{"compound": "Ag₂CoBi", "space_group": "Fm3̄m", "method": "PBE", "magnetic moment [μB/atom]": 0.36}
{"compound": "bcc Fe", "space_group": "Im3̄m", "method": "SevenNet-0 (machine-learned potential)", "volume [Å³/atom]": 11.5, "measured": "volume 11.73 Å³/atom (diffraction)"}